Calculated properties

Formula, Symmetry, System, Functional, Result, expt.
copper tantalum selenide (Cu3TaSe4), #215, in the unit cell of Cu3AsSe4, HSE12s, computed E_gap 1.28 eV, "unstrained Cu3TaSe4 (P-43m): optical gap = 2.35 eV (at an unstated temperature, by optical absorption)"
Na3Ag2AuF6, #12, -, PET-MAD-S 1.6 (machine-learned potential), formation energy -2.02 eV atom⁻¹, -